Calculated properties

According to LDA, cubic potassium fluoride (KF) (Fm-3m, #225) has a theoretical density of 2.815 g/cc, a mean distance to the closest neighbouring atom of 2.578 Å, an a-axis lattice constant of 5.156 Å and an average nearest-neighbor distance at the 6-coordinate K site of 2.578 Å. Measurements on it find a density of 2.48 g/cm³ (carobbiite) and a = 5.34 Å (298 K).
According to GGA-PBEsol, trigonal GaBAl2N4 (P3m1, #156) has a V/N of 9.6 Å³/atom.
According to PBE0, trigonal indium scandium nitride (InScN2) (P3m1, #156) (+2% biaxial strain in the (0001) plane) has a calculated VBM–CBM gap of 3.02 eV.
At the r²SCAN level, monoclinic scandium indium aluminum nitride (Sc2In3AlN6) (Pm, #6) (+2% uniaxial strain along [100]) shows a d_max from N to its first coordination shell of 2.406 Å and a mean transverse strain ε_trans of -0.472 %.
According to PBE+D3(BJ), monoclinic hafnium zirconium tantalum telluride (HfZrTa2Te8) (P2/m, #10) (-2.4% uniaxial strain along [010]) has an electronic density of states near the Fermi level (within about 0.4 eV) of 0.483 states/eV per atom, an energy relative to the unstrained structure of 4.573 meV per atom and a uniaxial stress (tension positive) of -2.293 GPa.
According to GGA-PBE, monoclinic yttrium manganese aluminum boride (Y2Mn2AlB2) (C2/c, #15) has a total magnetic moment per atom of 0.00 μ_B/atom.
At the GGA-PBE level, rhombohedral strontium titanium hafnium oxide (SrTi2HfO6) (R32, #155) shows an electronic density of states near the Fermi level (within about 0.2 eV) of 0.391 states/eV per atom, a spin polarization near EF of 53.42 % and a largest local magnetic moment (spin contribution) of 0.488 μ_B.
According to PET-MAD-S 1.6 (machine-learned potential), rhombohedral sodium lithium fluoride (Na3Li2F5) (R-3m, #166) (+4.5% uniaxial strain along [0001]) has a V/N of 10.7 Å³/atom.
At the r2SCAN+SOC level, orthorhombic potassium silver palladium bromide (KAgPdBr4) (Pmmm, #47) shows a V/N of 29.9 Å³/atom.
At the GGA-PBEsol level, rhombohedral lanthanum aluminum selenide (LaAlSe3) (R-3c, #167) shows a theoretical density of 5.746 g/cc, a mean distance to the closest neighbouring atom of 2.609 Å, an a-axis lattice constant of 7.142 Å, a unit cell dimension c of 15.81 Å and an average nearest-neighbor distance at the 3-coordinate La site of 2.937 Å.
At the PET-OMat-S (machine-learned potential) level, orthorhombic Y-Zn-Pb compound YZnPb (Imma, #74) shows a wavenumber of the lowest-lying optical phonon at the Brillouin zone centre (negative if imaginary) of -49.56 cm-1.
At the vdW-DF-cx level, K3Sb (P63/mmc) shows a wavenumber of the lowest-lying optical phonon at the Brillouin zone centre (negative if imaginary) of 44.20 cm-1.